DFT results

According to GGA-PBE, the neutral V_{W} defect in a sheet of WSe2 (36-atom cell) has a work function φ of 4.85 eV. At the PBE+D3(BJ) level, the Sn_{Al} defect (site 3 of 4) in ordered AlSe0.75S0.25 [P3m1] (1 in 16) (remark: doubtful) shows a substitution energy of 1.37 eV. At the HSE level, a sheet of rhombohedral CrCl3 [R-3] (2 layers) shows an ionization potential (IP) of 8.44 eV. According to GGA-PBE, the neutral B_{i} defect in WVN2 [P6_3/mmc] (32-atom cell) has a max. displacement of host atoms of 0.119 Å. At the GGA-PBEsol level, the neutral V_{P} defect in Au2PbP2 [Cmcm] (30-atom cell) shows a N(E) within ~0.4 eV of E_F of 0.308 states/eV per atom. According to GGA-PBEsol, ordered Hf0.5Ti0.5S2 [Cmmm] has an enthalpy of formation of -1.35 eV/atom. According to GGA-PBEsol, a neutral Al vacancy in BaAl2 [Fd-3m] (24-atom cell, Al-rich) has an energy of formation of 1.17 eV. According to GGA-PBE, a (11-20)-cut slab of TlPb (about 10 Å thick ({110} on the underlying cubic axes)) has a N(E) within ~0.2 eV of E_F of 0.527 states/eV per atom. According to HSE06@PBE, the (001) surface of open-framework Si (Si24) [Cmcm] (19.1 Å film, hydrogen-capped) has an ionization potential (IP) of 4.73 eV. According to GGA-PBE, a (001)-oriented surface of α-cristobalite SiO2 (7.1 Å film) has an ionization potential (IP) of 8.10 eV. In experiments on SiO2 (amorphous), the ionisation energy is 9.4 eV. At the r²SCAN level, In3Sn [Cmmm] (remark: doubtful) shows a N(E) within ~0.4 eV of E_F of 0.436 states/eV per atom. At the PBE+D3(BJ) level, a neutral S vacancy (next to 1 Sn and 2 Zr) in ZrSn3S3Se5 [Pm] (24-atom cell) shows a mean radial shift ⟨Δr⟩ of the defect's first neighbours (negative if inward) of -0.164 Å and a max. displacement of host atoms of 1.361 Å. At the DFT-LDA level, a (11-20)-oriented surface of Si3Ge2Sn [P3m1] (4.0 Å film, hydrogen-capped) shows a conduction band minimum below the vacuum level of 3.08 eV. At the GGA-PBE level, a (010)-oriented surface of BaPb [Cmcm] (12.9 Å film) shows a computed electronic band gap of 0.00 eV. At the GGA-PBE level, diamond (C) shows a computed smallest direct gap of 5.637 eV. When it is measured, the smallest direct gap is 7.06 eV (extrapolated to 0 K, by spectroscopic ellipsometry, on type IIa diamond, or 7.14 eV by another analysis of the spectra). At the GGA-PBEsol level, ordered Zn0.75Cd0.25O [P-43m] (remark: doubtful: the gap is so narrow that the bands may be inverted) shows an orientationally averaged effective hole mass (harmonic average) of 0.165 mₑ. According to SevenNet-0+D3(BJ) (machine-learned potential), a two-dimensional crystal of Bi2Te3 [R-3m] (1 layer) has a cleaving energy of 0.42 J/m2. According to revPBE, a (100)-oriented surface of beta-Sn (14.8 Å film) has a computed electronic band gap of 0.00 eV. In the lab, bulk Sn (I41/amd) shows a band gap of 0 eV (a metal, no gap). At the SevenNet-l3i5 (machine-learned potential) level, the neutral Sc_{Al} defect in ScAlO3 [R32] (40-atom cell, from the pure elements) shows an energy of formation of -1.32 eV. According to GGA-PBE, a (110)-oriented surface of HfSiO4 [F-43m] (8.8 Å film) has a specific surface energy of 1.52 J/m2. According to PET-OMAD-S (machine-learned potential), fluorite-type PtSn2 has an enthalpy of formation of -0.48 eV/atom. At the GGA-PBEsol level, HfPtSe3Te [P3m1] (under -1% of biaxial strain in the (0001) plane) shows a N(E) within ~0.4 eV of E_F of 0.234 states/eV per atom. At the r²SCAN level, VMo2NbO8 [Pmmm] (remark: doubtful) shows an enthalpy of formation of -2.35 eV/atom. At the GGA-PBEsol level, the Ag_{Pt} defect in MnPtPd2Ni4 [P4mm] (1 in 4) shows a N(E) within ~0.4 eV of E_F of 1.300 states/eV per atom, a spin polarization near E_F of -22.00 %, a net spin magnetisation per cell of 25.18 Bohr magnetons and a maximum spin magnetic moment on a single atom of 3.249 Bohr magnetons. At the DFT-LDA level, Mo3Ni2 [C2/m] shows a N(E) within ~0.4 eV of E_F of 0.656 states/eV per atom. According to HSE06@PBE, a (110)-oriented surface of cubic SrF2 [Fm-3m] (10.4 Å film) has a conduction band minimum below the vacuum level of 0.83 eV. According to GGA-PBEsol, ordered PdGe0.25Si0.75 [Pm] has a density ρ of 8.137 g/cm³, an avg. NN distance r_NN of 2.440 Å, a cell parameter a of 5.591 Å, a unit-cell parameter b of 3.477 Å, a c-axis length of 6.115 Å and a β (conventional cell) of 90.04 deg. At the GGA-PBE level, LaYO2H2 [P4/nmm] shows a mixing energy relative to LaOH and YOH in the P4/nmm structure of 20.13 meV atom⁻¹. According to vdW-DF-cx, a two-dimensional crystal of AuScSSe [P3m1] (1 layer) (remark: doubtful) has a conduction band minimum below the vacuum level of 4.56 eV. According to PBE+D3(BJ), a two-dimensional crystal of HfSe2 [P6_3/mmc] (2 layers) has an avg. NN distance r_NN of 2.691 Å, a z_max − z_min of the atomic positions of 9.801 Å and a mean spacing of neighbouring layers of 6.433 Å. According to GGA-PBE, a (010)-oriented surface of Ge2BiSbTe5 [Cm] (12.3 Å film) has a computed smallest direct gap of 0.692 eV. According to vdW-DF, a (100)-oriented surface of TaVO4 [Cmmm] (13.1 Å film) has a N(E) within ~0.2 eV of E_F of 0.408 states/eV per atom, a spin polarization near E_F of 72.54 % and a maximum spin magnetic moment on a single atom of 1.886 Bohr magnetons.